Simulation summary

formula  symmetry  case  method  mean atomic volume [Å³/atom]  experiment
B2 BaTe  -  1.5 GPa  PBEsol+D3(BJ)  33.7  BaTe (Fm-3m) at ambient pressure: volume = 42.62 Å³/atom (diffraction)
ScInZnSe3  Cmcm  +1% biaxial strain in the (010) plane  PET-OMAD-S (machine-learned potential)  23.8  -
Pd5Ta  Cmmm, orthorhombic  ε_biax = +0.8% in the (010) plane  r²SCAN+D3(BJ)+SOC  15.0  -
BaSeI  Immm  -  r2SCAN  41.6  -
GaFrO2  I-42d, tetragonal  ε_biax = -3.6% in the (001) plane  PBEsol  17.8  -
GaAlSb2O8  P2, monoclinic  -  SevenNet-l3i5 (machine-learned potential)  10.6  -
Cd2AuAg6Zn3  C2/m  -  PBEsol  16.5  -
GaAlSrS4  I222, orthorhombic  -  PBEsol  22.8  -
InGa3AsSb3  Cm  -  PET-MAD-S 1.6 (machine-learned potential)  23.6  -
Co2PdSi2  P4/mbm  -  GAM  11.3  -
GeTe  P3m1, trigonal  -  r²SCAN+rVV10  30.9  GeTe (Fm-3m): volume = 27.27 Å³/atom (diffraction)
Al4Ga2Sr  Cmmm, orthorhombic  -  TM  19.2  -
Au6PdCa  I4/mmm, tetragonal  -  MS0  17.4  -
CsLiGeF6  P312  -1.5% biaxial strain in the (0001) plane  BEEF-vdW  17.5  -
CdZn3S2Se2  Amm2  -  PBEsol  22.1  -
ZnPbRb2F6  Fm-3m, cubic  -  BLYP  18.9  -